Computed values

At the DFT-PBEsol level, ordered Hf0.8Zr0.2O2 (C2/m) (under 5 GPa pressure) shows an a of 11.72 angstrom, a unit-cell edge length b of 3.535 angstrom, a lattice constant c of 8.660 angstrom, a density of 10.26 g/cm^3, an avg. NN distance r_NN of 2.157 angstrom and a smallest first-neighbour distance of hafnium of 2.152 angstrom.
At the DFT (r2SCAN) level, L12 PtAu3 ([111] axis strained uniaxially by +0.5%) shows an a of 4.079 angstrom, a density of 19.24 g/cm^3, an avg. NN distance r_NN of 2.877 angstrom, a smallest first-neighbour distance of platinum of 2.877 angstrom, a maximum first-shell bond length around platinum of 2.891 angstrom and an average lateral strain of -0.201 %.
As measured, unstrained VO2 (rutile, P42/mnm) has a = 4.54 Å (X-ray diffraction) and a density of 4.67 g/cm³. According to DFT-PBEsol, rutile VO2 (P42/mnm) (-2% biaxial strain in the (001) plane) has an a of 4.449 angstrom, a lattice constant c of 2.851 angstrom, a density of 4.881 g/cm^3, an avg. NN distance r_NN of 1.883 angstrom, a smallest first-neighbour distance of oxygen of 1.883 angstrom and a maximum first-shell bond length around oxygen of 1.904 angstrom.
At the DFT-PBEsol level, Mn2SiTeO7 (Cm) (-0.8% biaxial strain in the (001) plane) shows an a of 6.269 angstrom, a unit-cell edge length b of 8.076 angstrom, a lattice constant c of 5.091 angstrom, a density of 4.875 g/cm^3, an avg. NN distance r_NN of 1.810 angstrom and a smallest first-neighbour distance of silicon of 1.692 angstrom.
According to DFT-PBEsol, TiWO5 (Pmn21) has an a of 3.792 angstrom, a unit-cell edge length b of 3.852 angstrom, a lattice constant c of 12.56 angstrom, a density of 5.644 g/cm^3, an avg. NN distance r_NN of 1.814 angstrom and a smallest first-neighbour distance of oxygen of 1.705 angstrom.
At the PBE+U level, Cs2RbCoF6 (P-1) shows an a of 6.553 angstrom, a unit-cell edge length b of 6.594 angstrom and a lattice constant c of 6.594 angstrom.
According to DFT-PBE, In3GaTe2Se2 (F222) (+0.75% (010) biaxial strain) has an a of 7.107 angstrom, a unit-cell edge length b of 11.64 angstrom, a lattice constant c of 11.89 angstrom, a density of 5.587 g/cm^3, an avg. NN distance r_NN of 2.917 angstrom and a smallest first-neighbour distance of indium of 2.656 angstrom.
Experimentally, BaMg2 (P63/mmc) has a = 6.65, c = 10.68 Å (C14). According to DFT (LDA), BaMg2 (P63/mmc) has an a of 6.452 angstrom, a lattice constant c of 10.28 angstrom, a density of 3.331 g/cm^3 and an avg. NN distance r_NN of 3.323 angstrom.
At the DFT-PBEsol level, MoRe6Co (P-6m2) shows an a of 5.448 angstrom, a lattice constant c of 4.401 angstrom, a density of 18.67 g/cm^3, an avg. NN distance r_NN of 2.678 angstrom, a smallest first-neighbour distance of molybdenum of 2.723 angstrom and a maximum first-shell bond length around molybdenum of 2.724 angstrom.
According to DFT-PBE, BiMn2VO7 (Cm) (-2% (001) biaxial strain) has an a of 7.206 angstrom, a unit-cell edge length b of 6.981 angstrom, a lattice constant c of 5.467 angstrom, a density of 5.931 g/cm^3, an avg. NN distance r_NN of 1.849 angstrom and a smallest first-neighbour distance of manganese of 1.883 angstrom.
According to DFT (r2SCAN), InBC (P63/mmc) has an a of 2.837 angstrom, a lattice constant c of 10.62 angstrom, a density of 6.173 g/cm^3 and an avg. NN distance r_NN of 2.038 angstrom.
Measurements on unstrained GdAlO3 (perovskite, Pnma) find a density of 7.44 g/cm³. At the DFT-PBE level, GdAlO3 (R-3c) ([1-100] axis strained uniaxially by +1%) (remark: doubtful: the cells may differ in a second way, such as a distortion that only some of them made, so their differences needn't come from the stated change) shows an a of 5.371 angstrom, a lattice constant c of 12.88 angstrom, a density of 7.245 g/cm^3, an avg. NN distance r_NN of 1.986 angstrom, a smallest first-neighbour distance of oxygen of 1.901 angstrom and a maximum first-shell bond length around oxygen of 1.941 angstrom.
At the DFT (LDA) level, ordered W0.75Mo0.25O3 (P4/mmm) (+1% (110) biaxial strain) shows an a of 7.579 angstrom, a lattice constant c of 3.824 angstrom, a density of 6.347 g/cm^3, an avg. NN distance r_NN of 1.897 angstrom, a smallest first-neighbour distance of oxygen of 1.889 angstrom and a maximum first-shell bond length around oxygen of 1.912 angstrom.
According to DFT-PBEsol, Ta2Si3C5 (I-4m2) has an a of 3.186 angstrom, a lattice constant c of 23.36 angstrom, a density of 7.089 g/cm^3, an avg. NN distance r_NN of 1.944 angstrom, a smallest first-neighbour distance of tantalum of 2.062 angstrom and a maximum first-shell bond length around tantalum of 2.075 angstrom.
At the PBE+D3(BJ) level, ordered WSe1.75Te0.25 (P3m1) (+2% (0001) biaxial strain) shows an a of 3.373 angstrom, a lattice constant c of 25.63 angstrom, a density of 9.311 g/cm^3, an avg. NN distance r_NN of 2.566 angstrom, a smallest first-neighbour distance of tellurium of 2.714 angstrom and a maximum first-shell bond length around tellurium of 2.714 angstrom.
At the DFT-PBE level, Hf2ZrC3 (Cmcm) (-1.6% biaxial strain in the (001) plane) shows an a of 4.597 angstrom, a unit-cell edge length b of 13.79 angstrom, a lattice constant c of 4.704 angstrom, a density of 10.78 g/cm^3, an avg. NN distance r_NN of 2.294 angstrom and a smallest first-neighbour distance of carbon of 2.290 angstrom.
According to DFT-PBEsol, SnZrO3 (Pm-3m) (started as Pm-3m) has an a of 4.128 angstrom, a density of 6.090 g/cm^3, an avg. NN distance r_NN of 2.235 angstrom and a d_min(Sn–any atom) of 2.919 angstrom.
According to DFT (LDA), InCuO (Cmme) has an a of 5.868 angstrom, a unit-cell edge length b of 8.499 angstrom, a lattice constant c of 3.903 angstrom, a density of 6.633 g/cm^3 and an avg. NN distance r_NN of 1.971 angstrom.
According to PBE+U, Zn3Fe4O6F6 (I-42m) has an a of 8.200 angstrom and a lattice constant c of 8.232 angstrom.
According to DFT-PBEsol, CrZn3As2Cl2 (Cmm2) has an a of 8.017 angstrom, a unit-cell edge length b of 8.839 angstrom, a lattice constant c of 4.430 angstrom, a density of 4.961 g/cm^3, an avg. NN distance r_NN of 2.427 angstrom and a smallest first-neighbour distance of chromium of 2.438 angstrom.
At the DFT-PBE level, PbVO2S (P4/mmm) (under 3 GPa pressure) shows an a of 3.886 angstrom, a lattice constant c of 4.850 angstrom, a density of 7.305 g/cm^3, an avg. NN distance r_NN of 2.200 angstrom, a smallest first-neighbour distance of lead of 2.748 angstrom and a maximum first-shell bond length around lead of 2.748 angstrom.
Experimentally, AlCl3 (C2/m) has a = 5.914, b = 10.234, c = 6.148 Å (diffraction structure refinement, on the paper's own axes). Experimentally, unstrained AlCl3 (D015, C2/m) has a density of 2.44 g/cm³. According to PBE+D3(BJ), AlCl3 (C2/m) ([010] axis strained uniaxially by +0.5%) has an a of 5.926 angstrom, a unit-cell edge length b of 10.32 angstrom, a lattice constant c of 6.171 angstrom, a density of 2.467 g/cm^3, an avg. NN distance r_NN of 2.329 angstrom and a smallest first-neighbour distance of chlorine of 2.327 angstrom.
According to DFT-PBE, Zr2CN (C2/m) (+3.6% (001) biaxial strain) has an a of 11.31 angstrom, a unit-cell edge length b of 3.412 angstrom, a lattice constant c of 5.610 angstrom, a density of 6.504 g/cm^3, an avg. NN distance r_NN of 2.310 angstrom and a smallest first-neighbour distance of zirconium of 2.307 angstrom.
When unstrained Ag3Sb (dyscrasite) is measured, the density is 9.74 g/cm³ (given as specific gravity). At the DFT-PBEsol level, Ag3Sb (P-6m2) (-2% (0001) biaxial strain) shows an a of 3.005 angstrom, a lattice constant c of 9.613 angstrom, a density of 9.838 g/cm^3, an avg. NN distance r_NN of 2.882 angstrom, a smallest first-neighbour distance of silver of 2.841 angstrom and a maximum first-shell bond length around silver of 3.090 angstrom.
At the rev-vdW-DF2 level, GeBi2Sb2Te7 (P3m1) (-2.4% (0001) biaxial strain) shows an a of 4.243 angstrom, a lattice constant c of 24.45 angstrom, a density of 7.088 g/cm^3, an avg. NN distance r_NN of 3.030 angstrom, a smallest first-neighbour distance of tellurium of 2.982 angstrom and a maximum first-shell bond length around tellurium of 3.257 angstrom.
According to DFT-PBE, ordered Ge0.625Si0.375 (P3m1) (under 4 GPa pressure) has an a of 3.919 angstrom, a lattice constant c of 12.88 angstrom, a density of 4.336 g/cm^3, an avg. NN distance r_NN of 2.392 angstrom, a smallest first-neighbour distance of silicon of 2.358 angstrom and a maximum first-shell bond length around silicon of 2.399 angstrom.
As measured, P (Cmce) has a = 3.314, b = 10.48, c = 4.375 Å (A17 orthorhombic, 300 K, high-pressure powder XRD, on the paper's own axes) and a density of 2.69 g/cm³ (orthorhombic black). According to PBE+D3(BJ), P (Cmce) has an a of 3.328 angstrom, a unit-cell edge length b of 10.19 angstrom, a lattice constant c of 4.160 angstrom, a density of 2.917 g/cm^3, an avg. NN distance r_NN of 2.231 angstrom and a smallest first-neighbour distance of phosphorus of 2.231 angstrom.
At the DFT-PBEsol level, Pb2SnTiO6 (P4/mmm) (at 3 GPa) shows an a of 3.988 angstrom, a lattice constant c of 7.925 angstrom, a density of 8.920 g/cm^3, an avg. NN distance r_NN of 2.121 angstrom, a smallest first-neighbour distance of tin of 1.994 angstrom and a maximum first-shell bond length around tin of 2.055 angstrom.
In the lab, RbCdGeAs2 (P-1) shows a = 8.269, b = 8.452, c = 8.735 Å (single crystal, 173 K, single-crystal X-ray diffraction, on the paper's own axes). According to DFT-PBE, RbCdGeAs2 (P-1) ([100] axis strained uniaxially by -2.4%) has an a of 8.316 angstrom, a unit-cell edge length b of 8.724 angstrom, a lattice constant c of 8.934 angstrom, a density of 4.823 g/cm^3, an avg. NN distance r_NN of 2.722 angstrom and a smallest first-neighbour distance of cadmium of 2.673 angstrom.
As measured, Au (Fm-3m) has a density of 19.32 g/cm³ (cast). According to DFT (LDA), Au (I4/mmm) has an a of 3.434 angstrom, a lattice constant c of 2.852 angstrom, a density of 19.45 g/cm^3 and an avg. NN distance r_NN of 2.816 angstrom.
According to DFT-PBEsol, CuZnS2 (C2/m) has an a of 6.636 angstrom, a unit-cell edge length b of 3.435 angstrom, a lattice constant c of 5.979 angstrom, a density of 4.966 g/cm^3, an avg. NN distance r_NN of 2.310 angstrom and a conventional unit-cell parameter β of 108.7 deg.
At the DFT-PBEsol level, ordered Ge0.9375Si0.0625 (Pm) ([010] axis strained uniaxially by -4.5%) shows an a of 7.004 angstrom, a unit-cell edge length b of 3.830 angstrom, a lattice constant c of 13.21 angstrom, a density of 5.234 g/cm^3, an avg. NN distance r_NN of 2.419 angstrom and a smallest first-neighbour distance of silicon of 2.392 angstrom.